Calculated properties

Ba2Cu2HfSe4S in Cm | DFT (PBEsol) | heat of formation: -1.3 eV atom⁻¹
Sc3PtRh2Ga3 in P-62m | DFT (r2SCAN) | ρ: 8.108 g/cm3 | ⟨dNN⟩: 2.663 Å | a: 7.084 Å | c lattice constant: 3.510 Å | mean distance d_avg of the 9 nearest atoms from the Pt site: 2.678 Å
vanadium(IV) sulfide (VS2) in Pa-3, on the lattice of MnS2 | DFT (r2SCAN) (remark: without LO-TO splitting) | highest optical phonon frequency at Γ: 476 cm-1; vs experimental value: unstrained VS2 (P-3m1): highest zone-centre phonon 390 cm⁻¹ (powder, 5 K, far-infrared absorption in a CsI pellet)
Cd3In2GaP3Se3 in Cm, +0.8% biaxial strain in the (010) plane | hybrid DFT (HSE06) | calculated energy band gap: 1.3 eV
Li3AuCl4 in R3m | r2SCAN50+SOC | volume per atom: 21 Å³ per atom
BaWF6 in Fm-3m, +1% uniaxial strain along [001] | vdW-DF3-opt1 | volume per atom: 24 Å³ per atom
Al5InAs6 in P-31m, -3% uniaxial strain along [1-100] | SCAN | calculated energy band gap: 0.0 eV
Co2AgSn4 in R-3m | r2SCAN-L | heat of formation: 0.0 eV atom⁻¹